Simulation summary

- cesium triborate [P41212, #92]: r2SCAN volume 15.7 Å³ per atom; vs experiment: CsB3O5 (P212121): volume 13.49 Å³/atom (diffraction)